r2SCAN+D3(BJ) run on PoGa2Se4 [I4/m] finished: calculated minimum direct band gap = 1.965 eV
r2SCAN meta-GGA run on Li5NCl2 [Immm] finished: calculated minimum direct band gap = 3.108 eV
HSE06 hybrid DFT run on double perovskite Cs2NaYI6 [Fm-3m] finished: calculated minimum direct band gap = 4.231 eV [experiment: Cs2NaYI6 (P21/c): optical gap 3.65 eV (powder, diffuse reflectance)]
SCAN run on InSnS3 [P-31m] finished: calculated minimum direct band gap = 1.360 eV
rVV10 run on 2H-molybdenum ditelluride [P6_3/mmc], -1.5% axial strain in the [1-100] direction finished: calculated minimum direct band gap = 0.970 eV [experiment: unstrained MoTe2 (P63/mmc): smallest direct gap 1.06 eV (spectroscopic ellipsometry)]
MN15 run on BeO [P42/mnm], -1% uniaxial strain along [110] finished: calculated minimum direct band gap = 10.78 eV, ΔE vs. the undeformed cell = 0.821 meV per atom, longitudinal stress in uniaxial tension (+) or compression (−) = -3.352 GPa [experiment: unstrained BeO (wurtzite, P63mc): band gap 10.6 eV]
WC run on YIn2AlN4 [Cmmm] finished: calculated minimum direct band gap = 0.468 eV
HSE06 hybrid DFT run on K2ZnSe2 [Ibam] finished: calculated minimum direct band gap = 3.142 eV [experiment: band gap 3.4 eV (powder, diffuse reflectance)]
DFT-LDA run on TiW2O8 [C2/m] finished: calculated minimum direct band gap = 2.276 eV
GGA-PBEsol run on HfSnO4 [Cmmm], -1.5% biaxial strain in the (001) plane finished: calculated minimum direct band gap = 2.411 eV
GW (G₀W₀@LDA) run on KLiS [P4/nmm] finished: calculated minimum direct band gap = 4.989 eV
LDA (VWN) run on Na2YScS4 [P-3m1] finished: calculated minimum direct band gap = 2.207 eV
HLE17 run on NaBeAs [P4/nmm] finished: calculated minimum direct band gap = 2.159 eV
HSE06 hybrid DFT run on scheelite-type calcium molybdate, (110) in-plane biaxial strain of +2% finished: calculated minimum direct band gap = 4.823 eV [experiment: unstrained CaMoO4 (I41/a): band gap 3.87 eV (powder, optical band gap)]
B3LYP+SOC run on MgCd2HgS4 [I-42m], (001) in-plane biaxial strain of +0.5% finished: calculated minimum direct band gap = 2.407 eV
M05-2X run on Mg3Zn2S5 [I-4m2] finished: calculated minimum direct band gap = 5.988 eV
MS2 run on Al3BP3As [Pmm2] finished: calculated minimum direct band gap = 1.211 eV
DD-r2SCANH run on CdSnGeZnO4 [Pm] finished: calculated minimum direct band gap = 2.130 eV
DSH run on Zn4SSe3 [P-4m2] finished: calculated minimum direct band gap = 3.144 eV
HSE06 hybrid DFT run on TiSi2-type RuAl2, (001) in-plane biaxial strain of -2% finished: calculated minimum direct band gap = 1.795 eV, ΔE vs. the undeformed cell = 14.20 meV per atom, mean in-plane stress σ∥ (positive = tensile) = -8.741 GPa
B3PW91 run on yttrium oxytelluride [I4/mmm], (110) in-plane biaxial strain of +0.8% finished: calculated minimum direct band gap = 3.505 eV
GW (G₀W₀@r2SCAN) run on CdZn3S2Se2 [Amm2] finished: calculated minimum direct band gap = 2.378 eV
rVV10 run on ZrPt2S3Se3 [P3m1] finished: calculated minimum direct band gap = 0.790 eV
LMBJ run on LiSr2NSe [P4/mmm] finished: calculated minimum direct band gap = 1.372 eV
BLYP run on PbSi4C5 [I-4m2] finished: calculated minimum direct band gap = 1.153 eV
HISS+SOC run on SnPtS2Se2 [C2/m] finished: calculated minimum direct band gap = 1.986 eV
HSE06 hybrid DFT run on InAl2NP2 [Imm2] finished: calculated minimum direct band gap = 1.732 eV, hole effective mass mh* harmonically averaged over directions = 0.490 m_0
DD-RSH-CAM+SOC run on PbLa2TiO6 [P2_1/c] finished: calculated minimum direct band gap = 3.553 eV
HSEsol run on TCNE [P2_1/c], at p = 0.5 GPa finished: calculated minimum direct band gap = 2.980 eV
mBJ run on HfSeH2 [R3m], (0001) in-plane biaxial strain of -0.75% finished: calculated minimum direct band gap = 1.875 eV
HSE06 hybrid DFT run on FrBe2BO3F2 [R32], +2% biaxial strain in the (0001) plane finished: calculated minimum direct band gap = 7.418 eV
HSE06 hybrid DFT run on delafossite copper gallium oxide [R-3m] finished: calculated minimum direct band gap = 3.797 eV [experiment: CuGaO2 (Pna21): band gap 1.47 eV (powder, diffuse reflectance absorption edge)]